{"formula": "LaSb5O12", "sg": "R-3m", "case": "-2.4% equibiaxial strain in (0001)", "xc": "revPBE", "effective mass of electrons [m_0]": 0.97}
{"formula": "PdCoTe2Se2", "sg": "P2/m", "xc": "DFT (r2SCAN)", "computed electronic band gap [eV]": 0.00}
{"formula": "GeSb2Te4", "case": "sheet", "xc": "hybrid DFT (HSE06)", "remark": "doubtful", "CBM depth below vacuum [eV]": 4.01}
{"formula": "Y2MnCoPb2", "sg": "P-4m2", "xc": "DFT (r2SCAN)", "magnetic moment per atom [Bohr magnetons per atom]": 0.92}
{"formula": "Y2HfGeO7", "sg": "Cm", "case": "at 7.5 GPa", "xc": "DFT (r2SCAN)", "hole effective mass (harmonic mean over directions) [m_0]": 6.281}
{"formula": "Zn3O4", "sg": "Fd-3m", "case": "+2.4% biaxial strain in the (111) plane", "xc": "DFT (PBE)", "computed electronic band gap [eV]": 0.00}
{"formula": "CsRbAuInCl6", "sg": "F-43m", "xc": "PET-MAD-S 1.6 (machine-learned potential)", "remark": "without LO-TO splitting", "highest phonon wavenumber at q = 0 (without LO–TO splitting) [cm-1]": 281}
{"formula": "InScAl2N4", "sg": "P3m1", "xc": "DFT (PBE)", "effective mass of electrons [m_0]": 0.27}
{"formula": "InGa3Se3S", "sg": "P3m1", "xc": "r2SCAN+rVV10", "computed min. direct gap [eV]": 1.236}
{"formula": "TlO4Cl", "sg": "F-43m", "case": "+3% equibiaxial strain in (001)", "xc": "PET-OMAD-S (machine-learned potential)", "volume [Å3/atom]": 18.5, "experimental value": "unstrained TlO4Cl (F-43m): volume 18.36 Å³/atom (diffraction)"}
{"formula": "LaYGa2O6", "sg": "I-42m", "xc": "DFT (r2SCAN)", "density ρ [g/cm^3]": 6.793, "mean nearest-neighbour (NN) spacing [Å]": 2.047, "unit-cell edge length a [Å]": 5.403, "c-axis length [Å]": 7.758, "average distance from the Y site to its 4 nearest neighbors [Å]": 2.325}
{"formula": "IrNiSi4", "sg": "P4/mmm", "xc": "MACE-MPA-0 (machine-learned potential)", "bulk modulus K [GPa]": 170}